DFT results

ordered AgTe0.5SeS0.5 (Cc) | r2SCAN and r2SCAN+rVV10 | RI for light linearly polarised in the direction θ = 17° (from z), φ = 0° (from x): 3.506 | n (E ∥ b): 3.713 | RI for light linearly polarised in the direction θ = 73° (from z), φ = 180° (from x): 3.750
InS (R3m) | r2SCAN meta-GGA | no: 3.131 | nc: 3.327
ordered YInSe0.5S1.5 (P3m1) | r2SCAN and r2SCAN+rVV10 | no: 2.766 | nc: 2.911
polar orthorhombic ZrO2 | r2SCAN meta-GGA | refractive index for light polarized along the a axis: 2.218 | n (E ∥ b): 2.286 | nc: 2.230; vs expt.: ZrO2 (phase not stated): refractive index = 2.19, refractive index = 2.13
KH2PO3S (Cm) | r2SCAN meta-GGA | RI for light linearly polarised in the direction θ = 48° (from z), φ = 0° (from x): 1.581 | n (E ∥ b): 1.608 | RI for light linearly polarised in the direction θ = 42° (from z), φ = 180° (from x): 1.670
InZn3AgS5 (P1) | r2SCAN meta-GGA | RI for light linearly polarised in the direction θ = 64° (from z), φ = −86° (from x): 2.396 | RI for light linearly polarised in the direction θ = 27° (from z), φ = 113° (from x): 2.399 | RI for light linearly polarised in the direction θ = 83° (from z), φ = 8° (from x): 2.417
LaBS3 (Pna2_1) | r2SCAN meta-GGA | refractive index for light polarized along the a axis: 2.363 | n (E ∥ b): 2.477 | nc: 2.459
Na2Ca2(CO3)3 (Amm2) | r2SCAN meta-GGA | refractive index for light polarized along the a axis: 1.579 | n (E ∥ b): 1.584 | nc: 1.546; vs expt.: refractive index = 1.555 (shortite, at 589 nm, single listed index)
Pb5I2F8 (R3m) | r2SCAN meta-GGA | no: 2.090 | nc: 2.124
BeZnTe2 (R3m) | r2SCAN and r2SCAN+rVV10 | no: 2.701 | nc: 2.726
C6H3KN2O4 (Cc) | r2SCAN meta-GGA | RI for light linearly polarised in the direction θ = 49° (from z), φ = 180° (from x): 1.422 | n (E ∥ b): 1.670 | RI for light linearly polarised in the direction θ = 41° (from z), φ = 0° (from x): 1.773
ZnSrF4 (Cmc2_1) | r2SCAN meta-GGA | refractive index for light polarized along the a axis: 1.525 | n (E ∥ b): 1.498 | nc: 1.512; vs expt.: ZnSrF4 (I41/a): refractive index = 1.455 (at 589 nm, in the basal plane), refractive index = 1.446 (at 589 nm, along c)
SeS2 (C2) | r2SCAN and r2SCAN+rVV10 | RI for light linearly polarised in the direction θ = 62° (from z), φ = 0° (from x): 2.002 | n (E ∥ b): 2.110 | RI for light linearly polarised in the direction θ = 28° (from z), φ = 180° (from x): 3.063
chalcopyrite LiInSe2 (I-42d) | r2SCAN meta-GGA | no: 2.293 | nc: 2.362; vs expt.: LiInSe2 (Pna21): refractive index = 2.339 (single crystal, at 1000 nm, middle principal value, as-grown crystal, n_Y), refractive index = 2.5228 (single crystal, at 500 nm, least principal value, as-grown crystal, n_X)
MgAg2SiTe4 (I-42m) | r2SCAN and r2SCAN+rVV10 | no: 2.772 | nc: 2.932
Hf3SiO8 (I-42m) | r2SCAN meta-GGA | no: 2.107 | nc: 2.045
Cu2BeGeS4 (I-42m) | r2SCAN meta-GGA | no: 2.746 | nc: 2.911
In2MgTe4 (P-42m) | r2SCAN meta-GGA | no: 2.787 | nc: 2.740
Sr7H12Br2 (P-6) | r2SCAN meta-GGA | no: 1.948 | nc: 1.927
melilite-type MgSr2Ge2O7 | r2SCAN meta-GGA | no: 1.696 | nc: 1.722
InSbSe (Cm) | r2SCAN and r2SCAN+rVV10 | RI for light linearly polarised in the direction θ = 29° (from z), φ = 180° (from x): 2.605 | RI for light linearly polarised in the direction θ = 61° (from z), φ = 0° (from x): 2.728 | n (E ∥ b): 2.977
ordered In0.5Al0.5As (R3m) | r2SCAN meta-GGA | no: 3.125 | nc: 3.146
CdBa2As2 (Cmc2_1) | r2SCAN meta-GGA | refractive index for light polarized along the a axis: 3.106 | n (E ∥ b): 3.046 | nc: 3.062
Sm4Na5Si4O16F (I-4) | r2SCAN meta-GGA | no: 1.727 | nc: 1.739
ordered BeSn0.5Si0.5As2 (I-4) | r2SCAN meta-GGA | no: 3.278 | nc: 3.213
ZnBeGe2As4 (I-4) | r2SCAN meta-GGA | no: 3.474 | nc: 3.507
Cd4SeS3 (R3m) | r2SCAN and r2SCAN+rVV10 | no: 2.403 | nc: 2.394; vs expt.: CdSe0.25S0.75 (alloy, P63mc): refractive index = 2.32 (film, transmission)
Ag3AsS4 (Pmn2_1) | r2SCAN meta-GGA | refractive index for light polarized along the a axis: 2.714 | n (E ∥ b): 2.719 | nc: 2.756
AlPS4 (P222) | r2SCAN meta-GGA | refractive index for light polarized along the a axis: 1.967 | n (E ∥ b): 1.992 | nc: 1.897
LaAl3B4O12 (R32) | r2SCAN meta-GGA | no: 1.802 | nc: 1.725
Y2SiP4O15 (P2_12_12) | r2SCAN meta-GGA | refractive index for light polarized along the a axis: 1.571 | n (E ∥ b): 1.585 | nc: 1.597
Bi2AgSbO6 (R3) | r2SCAN meta-GGA | no: 2.376 | nc: 2.291